{"formula": "hexagonal NiCo2SiGe", "sg": "P-6m2, #187", "case": "(0001) in-plane biaxial strain of -3%", "xc": "DFT (PBE)", "volume [Å³/atom]": 11.9}
{"formula": "monoclinic ordered WSe1.25S0.75", "sg": "Cm, #8", "case": "-3.6% biaxial (100) strain at constant perpendicular cell length", "xc": "HSE06+D3(BJ)", "calculated smallest direct gap [eV]": 1.625}
{"formula": "gamma''-FeN", "xc": "DFT (r2SCAN)", "density of states within about 0.2 eV of the Fermi level [states/eV per atom]": 0.548, "mean Fermi velocity [10⁵ m/s]": 4.081}
{"formula": "rhombohedral ordered PbS0.5Se0.5", "sg": "R-3m, #166", "xc": "DFT (PBEsol)", "calculated band gap [eV]": 0.35, "measured": "PbS0.5Se0.5 (alloy, Fm-3m): band gap = 0.33 eV (300 K)"}